Simulation summary

DFT (r2SCAN) run on RbVB2O6 (Pna21) finished: maximum electromechanical coupling coefficient k_t² = 2.8 %, maximum longitudinal piezoelectric strain coefficient = 9.4 pC/N, maximum longitudinal piezoelectric constant e_33 = 0.41 C m⁻², maximum effective transverse piezoelectric coefficient e31,f = 0.50 C m⁻², maximum longitudinal piezoelectric voltage coefficient = 90.0 mV m/N, highest thin-film figure of merit for energy harvesting (e31,f²/ε) = 2.4 GPa
DFT (r2SCAN) run on ZnGa2P4 (C2/c, #15) finished: cell volume per atom = 20 Å³/atom
DFT (r2SCAN) run on molybdenum diphosphide (P-6m2, #187) finished: crystal density = 5.33 g cm⁻³, energy relative to competing phases = 9 meV per atom, atomization energy per atom = 4.68 eV per atom, total DOS at the Fermi energy = 0.02 per eV per atom
DFT (PBE) run on KCuZrS3 (Cmcm, #63) finished: effective electron mass m_n* in the direction of lowest mass = 0.317 m_e, maximum directional electron effective mass = 7.805 m_e, electron DOS mass = 2.242 m_e, energy separation to the next conduction band at the CBM = 0.12 eV, smallest principal effective mass of holes = 0.296 m_e, m_h* along the heaviest direction = 23.59 m_e
hybrid DFT (HSE06) run on SrNb2V2O11 (Cm, #8) finished: calculated band-gap energy = 3.7 eV [measured: band gap 2.01 eV (powder, UV-vis diffuse reflectance)]
GW (G0W0@HSE06) run on TlI-type tin(II) sulfide, start: HSE06 finished: calculated band-gap energy = 0.8 eV [measured: SnS (α, herzenbergite): band gap 1.1 eV (bulk)]
DFT (r2SCAN) run on Ca2TiGeO6 (P2_1/c, #14) finished: static ε_r = 79
r²SCAN+rVV10 run on rucklidgeite (PbBi2Te4) finished: crystal density = 7.78 g cm⁻³, energy relative to competing phases = -2 meV per atom, atomization energy per atom = 2.94 eV per atom [measured: density 7.93 g/cm³ (trigonal, X-ray density)]